formula & space group & system & functional & average volume per atom [Å³/atom] & measured \\
\hline
GaSnAgF$_6$ & P3 & - & BEEF-vdW & 15.9 & - \\
CsKPdI3Cl & Pm & - & HSE06 & 44.1 & - \\
ZrWGeSi3 & P4mm & - & GGA-PBEsol & 15.1 & - \\
PbSi$_3$CGe$_3$ & R3m & - & GGA-PBEsol & 20.5 & - \\
NiCoZrSi$_2$ & I-4m2 & - & HSE06 & 13.7 & - \\
NiFe$_2$Mn & R-3m & - & HSE06 & 13.2 & - \\
GaAl$_2$CuLa & I4mm & - & r2SCAN+SOC & 19.3 & - \\
ordered ZrSi$_{0.5}$Ge$_{0.5}$O$_4$ & I-4m2 & - & r²SCAN & 11.4 & - \\
AlZn$_3$ & Imm2 & - & r²SCAN & 15.1 & - \\
Ni2SnSb & R-3m & - & GGA-PBEsol & 17.3 & - \\
SnOsNbLi & F-43m & - & mBEEF & 15.4 & - \\
rhombohedral In$_2$ZnS$_4$ & R3m & +1.5% biaxial strain in the (0001) plane & HSE06+D3 & 23.2 & unstrained In2ZnS4 (R3m): volume 22.65 Å³/atom (diffraction) \\
MgZnTe2 & I-42d & +0.5% biaxial strain in the (110) plane & SG4 & 30.7 & - \\
La4GaPS2 & P2/m & - & HSE06 & 27.4 & - \\
Hf2GeN & P63/mmc & -1.2% biaxial strain in the (0001) plane & r²SCAN & 15.0 & - \\
ordered Hf$_{1.5}$Zr$_{0.5}$CN & Pmm2 & - & optB88-vdW & 12.3 & - \\